crystal & space group & case & theory & remark & result & experiment \\
\hline
CoPt4Cu5 & P-1, triclinic & - & PBEsol & - & magnetic moment 0.26 μB/atom & - \\
Ti4WGe3 & I4/mcm, tetragonal & (101) surface, slab thickness = 11.3 Å & r2SCAN & - & γ_surf 2.00 J m⁻² & - \\
InGa3BNP4 & Cm & - & PBEsol & - & ΔE_mix vs. Cm Ga4BNP4 and Cm In4BNP4 15.27 meV atom⁻¹ & - \\
hexagonal close-packed nickel & - & - & PBEsol & - & density of states within about 0.4 eV of the Fermi energy 1.679 states/eV per atom; spin polarisation near the Fermi level -66.44 %; maximum spin magnetic moment on a single atom 0.590 μ_B & Ni (Fm-3m): ordered moment 0.6 μB (for Ni, reduced to saturation at 0 K) \\
Mn2CoAl & F-43m, cubic & W_Co, with 25% tungsten & r2SCAN+rVV10 & doubtful & total spin magnetic moment of the cell 29 μ_B; maximum spin magnetic moment on a single atom 3.693 μ_B & - \\
NbRh8 & I4/mmm, tetragonal & - & MACE-MPA-0 (machine-learned potential) & - & formation energy -0.21 eV per atom & - \\
VCrFe4Pt18 & I4/mmm, tetragonal & - & r2SCAN & not the ground state & density of states within about 0.4 eV of the Fermi energy 0.807 states/eV per atom; spin polarisation near the Fermi level -1.45 %; maximum zone-centre vibrational frequency of the computational cell 220.9 cm-1; maximum spin magnetic moment on a single atom 3.616 μ_B; ΔE_mix vs. P4/mmm VFe2Pt9 and P4/mmm CrFe2Pt9 0.647 meV atom⁻¹ & - \\
Ag9Cu & P4/m & (110) surface, 13.5 Å film & LDA & - & density of states within about 0.2 eV of the Fermi energy 0.288 states/eV per atom & - \\
Nb4O5 & P42/nmc, tetragonal & Hf_Nb, on 1 of 16 sublattice sites & r2SCAN+SOC & doubtful: it includes the strain energy of another functional's geometry & ΔE_sub -1.33 eV & - \\
Cs2UI4Br2 & I4/mmm & - & r2SCAN & - & maximum spin magnetic moment on a single atom 2.115 μ_B & - \\
Nb14VPt & P4/mmm, tetragonal & - & PBEsol & - & density of states within about 0.4 eV of the Fermi energy 1.048 states/eV per atom & - \\
iron diindium tetraselenide & I-42m, tetragonal & (101) surface, slab thickness = 5.1 Å & PBEsol & - & γ_surf 0.30 J m⁻² & - \\
BaPbO3 & Imma & neutral Xe interstitial, 30-atom cell, from the pure elements & PBEsol & - & E_form 7.06 eV & - \\
Mg6Zn3HgS2Te8 & Cm & - & PET-MAD-S 1.6+D3(BJ) (machine-learned potential) & - & volume per atom 29.6 Å³/atom & - \\
Sn3Ge5SeTe7 & P1, triclinic & - & PBEsol & - & calculated electronic gap between occupied and empty levels 0.187 eV; calculated widest band gap in the vicinity of the Fermi level 0.339 eV & - \\
Ni3Si4 & C2/m & (001) surface, 9.0 Å film & HISS & - & calculated E_gap 0.00 eV & - \\
TaNbWAl9 & Fmm2 & neutral W-on-Al antisite (next to 8 Al, 2 Nb and 2 Ta), 36-atom cell, from the pure elements & PET-OMAD-S (machine-learned potential) & - & E_form 1.52 eV & - \\
Ta7BiGa4C4 & P-6m2, hexagonal & middle pair & PBEsol & doubtful & binding energy Eb of the defect pair (negative for attraction) -0.627 eV & - \\
HfTa2SnSe8 & P2/m, monoclinic & free-standing 2D crystal, 2 layers thick & r2SCAN+D3(BJ) & - & average nearest-neighbor distance 2.594 Å; vertical height h between the lowest and highest atoms 9.380 Å; average spacing between adjacent layers 6.155 Å & - \\
Co7Ag & Cm, monoclinic & - & r2SCAN & - & density of states within about 0.4 eV of the Fermi energy 0.789 states/eV per atom; spin polarisation near the Fermi level -65.99 %; maximum spin magnetic moment on a single atom 1.936 μ_B & - \\
Sn8Ge4Pb3Si & Pm, monoclinic & - & PBEsol & - & density of states within about 0.4 eV of the Fermi energy 0.160 states/eV per atom; ΔE_mix vs. R-3m Sn2GeSi and R-3m Sn2GePb 3.427 meV atom⁻¹ & - \\
AgZnGaTe3 & P1 & - & TM & - & calculated E_gap 0.30 eV & - \\
wurtzite InP & P63mc & Mo substituting for In, 1 in 18 & r2SCAN+rVV10 & - & total spin magnetic moment of the cell 1 μ_B; maximum spin magnetic moment on a single atom 0.661 μ_B & - \\
MgNi2In & - & thin (10-10)-oriented layer, thickness t ≈ 11 Å (ordered-cell indices), Tl substitution at the outermost In sites & BEEF-vdW & - & work function Φ 4.61 eV & - \\
YRhGe & Pnma, orthorhombic & (110) surface, slab thickness = 9.1 Å & r2SCAN & - & work function Φ 3.60 eV & - \\
Y3Pd2Cu & P-3m1 & Ag substituting for Pd (site 3 of 3), 1 in 12 & SG4 & doubtful: it includes the strain energy of another functional's geometry & ΔE_sub 1.07 eV & - \\
TaRuFeAl & F-43m, cubic & - & HSE06 & doubtful: it includes the strain energy of another functional's geometry & formation energy -0.52 eV per atom & - \\
Ba2Pd6AlSb & R-3m & - & SevenNet-0 (machine-learned potential) & - & volume per atom 24.0 Å³/atom & - \\
Li2BaSiSTe3 & Cm, monoclinic & - & HSE06 & - & calculated E_gap 1.62 eV & - \\
WCr4Al & F-43m & - & PBEsol & - & density of states within about 0.4 eV of the Fermi energy 0.683 states/eV per atom & - \\
NiAu4Zn3 & P4/mmm, tetragonal & (110) surface, slab thickness = 8.8 Å & SOGGA & - & work function Φ 4.89 eV & - \\
TiMn2S6 & P-3m1 & neutral Ti-on-Mn antisite, 36-atom cell & r2SCAN+rVV10 & - & calculated electronic gap between occupied and empty levels 0.128 eV & - \\